Simulation summary

| Crystal | Space group | Case | expt. | Theory | Remark | Result |
|---|---|---|---|---|---|---|
| monoclinic GeLu2O7Si | Pm, no. 6 | - | - | BLYP | doubtful | hole conductivity effective mass (directional harmonic mean) 4.509 m_0 |
| orthorhombic ordered W0.5Mo0.5O3 | Pmm2, no. 25 | - | - | PBE | - | maximum distance from W to its first-shell neighbors 1.908 Å |
| Br3Ti | - | freestanding sheet | - | r2SCAN | - | VBM depth below vacuum 5.19 eV |
| tetragonal CsKMgTe2 | P-4m2, no. 115 | - | - | LDA | - | theoretical electronic band gap 1.14 eV |
| monoclinic ordered Si2.5Ge0.5Sb4 | Pm, no. 6 | +2% uniaxial strain parallel to [100] | - | MACE-MPA-0 (machine-learned potential) | - | total energy per atom referenced to zero strain 0.733 meV per atom; uniaxial stress (+ tensile, − compressive) 0.361 GPa |
| monoclinic KO12Sr3V4 | P2, no. 3 | - | - | PBE+U | - | V/N 11.9 Å^3/atom |
| α-cristobalite O2Si | - | +1.2% uniaxial strain parallel to [100] | - | PBE | - | hole conductivity effective mass (directional harmonic mean) 1.710 m_0 |
| LiH2OBr | Cmcm | - | volume 12.80 Å³/atom (diffraction) | PBEsol | - | V/N 12.2 Å^3/atom |
| cubic AlLaO3 | - | - | AlLaO3 (perovskite, R-3c): band gap 5.6 eV | GW (G0W0 from PBE) | - | theoretical electronic band gap 4.83 eV |
| orthorhombic ordered In0.5Al0.5As0.5Sb0.5 | Pmm2, no. 25 | biaxially strained by +0.75% in the (100) plane | - | PBE | - | total energy per atom referenced to zero strain 0.865 meV per atom; average in-plane stress (tensile positive) 0.636 GPa |
| wurtzite MgTe | P63mc, no. 186 | - | volume 33.00 Å³/atom (diffraction) | SevenNet-0+D3(BJ) (machine-learned potential) | - | V/N 33.0 Å^3/atom |
| tetragonal Co7Fe | P4/mmm, no. 123 | -0.5% uniaxial strain parallel to [100] | - | PBE | - | electronic DOS in a window of about ±0.2 eV centered on the Fermi energy 1.071 states/eV per atom; electron spin polarization in an energy window around EF -64.84 %; largest single-site spin moment (m_max) 2.571 Bohr magnetons |
| rhombohedral KNbS3 | R3m, no. 160 | - | - | PBE | - | V/N 24.2 Å^3/atom |
| rhombohedral Au4BeS6 | R-3m, no. 166 | - | - | PBE | - | ρ_calc 6.352 g/cc; mean distance to the closest neighbouring atom 2.396 Å; a-axis lattice constant 7.503 Å; cell length c 15.91 Å; average of the 3 shortest interatomic distances from the S site 2.371 Å |
| tetragonal PbSe6SnTi2 | P4/mmm, no. 123 | - | - | PBE | - | V/N 25.2 Å^3/atom |
| R8 Si | R-3, no. 148 | biaxially strained by -2% in the (0001) plane | - | PBE | - | lowest ω_opt(Γ) (< 0 if imaginary) 118.7 1/cm |
| trigonal MoS2Se2Ta | P3m1, no. 156 | - | - | vdW-DF2 | doubtful: it includes the strain energy of another functional's geometry | enthalpy of formation -0.74 eV atom⁻¹ |
| tetragonal INaSiSr2 | P4mm, no. 99 | -1% uniaxial strain parallel to [001] | - | r2SCAN | without LO-TO splitting | ω_max(Γ) 289 1/cm |
| tetragonal CoFeMnPt | P4mm, no. 99 | - | - | PBEsol | - | electronic DOS in a window of about ±0.2 eV centered on the Fermi energy 0.793 states/eV per atom; Fermi velocity averaged over the Fermi surface 2.967 10⁵ m/s; electron spin polarization in an energy window around EF -41.06 %; largest single-site spin moment (m_max) 3.289 Bohr magnetons |
| CuAu-ordered Ga0.5Al0.5As | P-4m2, no. 115 | biaxially strained by -1% in the (001) plane | - | PBE | without LO-TO splitting | ω_max(Γ) 364 1/cm |
| monoclinic ordered Sn0.5Ge0.25Si0.25O2 | C2/m, no. 12 | - | - | HSEsol | - | theoretical electronic band gap 3.29 eV |
| β-N4Sn3 | P63/m, no. 176 | - | N4Sn3 (Fd-3m): bulk modulus 158 GPa (powder, high-pressure X-ray diffraction in argon) | PBEsol | - | K0 115 GPa |
| Li2CoRhO4 | C2/m | -1.5% biaxial strain in the (100) plane | - | PBE | - | a-axis lattice constant 9.634 Å; lattice constant b 2.900 Å; cell length c 5.089 Å; ρ_calc 5.685 g/cc; mean distance to the closest neighbouring atom 1.988 Å; minimum first-shell coordination distance d_min of Li 2.079 Å |
| hexagonal BGaNP | P-6m2, no. 187 | biaxially strained by -0.5% in the (0001) plane | - | PBE+D3(BJ) | - | lowest ω_opt(Γ) (< 0 if imaginary) 25.05 1/cm |